DFT results

When SiO2 (P42/mnm) is measured, the optical gap is 8.75 eV (single crystal, 290 K, optical absorption threshold). According to PBE0@PBE, α-cristobalite silicon(IV) oxide (P4₁2₁2) has a computed min. direct gap of 8.172 eV.

According to GLLB-SC, Pt₂Hf₂S₇Se (Cm) has a computed min. direct gap of 1.434 eV.

According to PBE, the lead aluminum zirconium oxide PbAl₂ZrO₆ (I4̄2m) (at 20 GPa) has a computed min. direct gap of 2.599 eV.

At the vdW-DF level, Mo₃WS₄Se₄ (P3m1) (+3% uniaxial strain along [11-20], other dimensions held) shows a computed min. direct gap of 0.892 eV.

According to PBEsol, ordered RuGe₀.₇₅Sn₀.₂₅ (R3) (+2.4% biaxial strain in the (0001) plane, other dimensions held) (remark: doubtful: the gap is so narrow that the bands may be crossed or inverted) has a computed min. direct gap of 0.154 eV.

At the HSE06@PBE level, Sr2BiNbO6 (I4/m) (on the lattice of Ba2BiNbO6) shows a computed min. direct gap of 3.595 eV.

At the r2SCANh level, titanium orthosilicate (Cmcm) shows a computed min. direct gap of 3.041 eV.

As measured, unstrained ZnO (P63mc) has a band gap of 3.2 eV (300 K). At the GW (G0W0 from LDA) level, rock-salt ZnO (Fm-3m) (+2% biaxial strain in the (111) plane) shows a computed min. direct gap of 2.885 eV.